DFT results

cubic cesium iodide (CsI) (space group F$\bar{4}$3m)
functional: PBE
calculated VBM–CBM gap: 3.7 eV
experiment: CsI (Pm-3m): band gap = 6.0 eV

tetragonal CuZn$_{2}$AlSe$_{4}$ (space group I$\bar{4}$2m)
functional: DD-r²SCANH with spin-orbit coupling
calculated VBM–CBM gap: 2.5 eV

orthorhombic radium bromide (RaBr$_{2}$) (space group Pnma)
functional: r²SCAN+rVV10
calculated VBM–CBM gap: 4.8 eV

rhombohedral Ra$_{2}$PaSbO$_{6}$ (space group R$\bar{3}$)
functional: r2SCAN
calculated VBM–CBM gap: 2.0 eV

NbPS (space group Immm)
functional: PBE
calculated VBM–CBM gap: 0.0 eV
experiment: band gap = 0 eV (a metal, no gap)

trigonal NaTl$_{3}$(SeO$_{3}$)$_{2}$ (space group P$\bar{3}$m1)
functional: r²SCAN+rVV10
calculated VBM–CBM gap: 3.3 eV

rhombohedral K$_{3}$NaW$_{2}$Tc$_{2}$O$_{12}$ (space group R$\bar{3}$m)
functional: r²SCAN+rVV10
calculated VBM–CBM gap: 0.5 eV

Fe2O3 (space group C2/m)
functional: r²SCANh
calculated VBM–CBM gap: 2.6 eV
experiment: Fe2O3 (R-3c): band gap = 2.3 eV (approximate)

LiAg2IrF6 (space group R-3)
functional: HSE06
calculated VBM–CBM gap: 3.0 eV

rhombohedral cadmium phosphorus triselenide (Cd$_{2}$P$_{2}$Se$_{6}$) (space group R$\bar{3}$)
functional: HSE06
calculated VBM–CBM gap: 2.1 eV
experiment: band gap = 2.28 eV (rhombohedral)

tetragonal LiGaGeSe$_{4}$ (space group I$\bar{4}$)
functional: HSE06
calculated VBM–CBM gap: 2.8 eV

BeMoO4 (space group P3121)
functional: HSE06
calculated VBM–CBM gap: 5.6 eV

orthorhombic U$_{3}$Pd$_{2}$Ga$_{9}$ (space group Immm), without spin polarization
functional: r2SCAN
calculated VBM–CBM gap: 0.0 eV

tetragonal Cu$_{2}$BeSiTe$_{4}$ (space group I$\bar{4}$2m)
functional: r²SCAN+rVV10
calculated VBM–CBM gap: 0.3 eV

B1 strontium selenide
functional: HSEsol
calculated VBM–CBM gap: 2.9 eV
experiment: band gap = 3.81 eV (NaCl type, single crystal, 2 K, indirect, X conduction band to Gamma valence band)

NbBr4 (space group C2/m)
functional: optB86b-vdW
calculated VBM–CBM gap: 0.8 eV

rhombohedral FeNi (space group R$\bar{3}$m)
functional: r2SCAN
calculated VBM–CBM gap: 0.0 eV

BaHgS2 (space group Pmc21)
functional: HSE06
calculated VBM–CBM gap: 2.1 eV

monoclinic BeZnB$_{4}$C$_{4}$ (space group Pm)
functional: HSE06
calculated VBM–CBM gap: 1.1 eV

trigonal NaLaHgF$_{6}$ (space group P3)
functional: HSE06
calculated VBM–CBM gap: 5.5 eV

tetragonal Li$_{2}$IBr (space group I$\bar{4}$2d)
functional: HSE06
calculated VBM–CBM gap: 5.5 eV

monoclinic lanthanum diselenide (LaSe$_{2}$) (space group P2$_{1}$/c)
functional: HSE06
calculated VBM–CBM gap: 0.7 eV
experiment: LaSe2 (P21/c): band gap = 1.06 eV (film, optical transmission)

tetragonal uranium oxytelluride (UOTe) (space group P4/nmm)
functional: HSE06
calculated VBM–CBM gap: 0.1 eV
experiment: band gap = 0 eV (a metal, no gap)

orthorhombic NiPdPt (space group Imm2)
functional: PBE
calculated VBM–CBM gap: 0.0 eV